Calculated properties

- InPS₂Te₂ in C2, (001) biaxial strain, ε = -2%: r2SCAN+D3(BJ) calculated band gap 0.54 eV
- VNiAs₂ in Pmn2₁: WC calculated band gap 0.00 eV
- MoWSTe₃ in P3m1, ε_[1-100] = -2%, uniaxial: GLLB-SC calculated band gap 0.72 eV
- Ga₃As₂N in Cc: PBE0@PBE calculated band gap 1.51 eV
- Sn2SSe in Pmn21: HSE06 calculated band gap 1.17 eV
- AlGaO₃ in R3c: GW (G0W0 from PBEsol) calculated band gap 6.17 eV; vs experiment: AlGaO3 (alloy, R-3c): band gap = 6.45 eV (film, XPS energy-loss onset)
- Al2InGaO6 in P-3m1, +1.5% uniaxial strain along [0001]: PBE0@PBE calculated band gap 5.27 eV
- CuLuH₂F₂ in R3m: LDA calculated band gap 1.19 eV
- Bi2Se2Te, sheet, +1.6% biaxial strain in its plane: HSE06@PBE calculated band gap 1.58 eV
- InBP₂ in P-4m2: GW (G0W0 from PBE) calculated band gap 0.57 eV
- Sr₂OS in R-3m: HSE06@PBE calculated band gap 3.54 eV
- Zr2Ti3 in R-3m: revTPSS calculated band gap 0.00 eV
- In₂YLaO₆ in P3m1: HSE06@PBE calculated band gap 2.75 eV
- GaAlN2 in P3m1, +0.8% biaxial strain in the (0001) plane: PBEsol calculated band gap 2.55 eV
- half-Heusler MgCuSb in F-43m, -0.75% biaxial strain in the (001) plane: PBEsol calculated band gap 0.00 eV
- AlCl₃ (aluminium chloride) in C2/m, (001) biaxial strain, ε = -0.75%: HSE06 calculated band gap 6.58 eV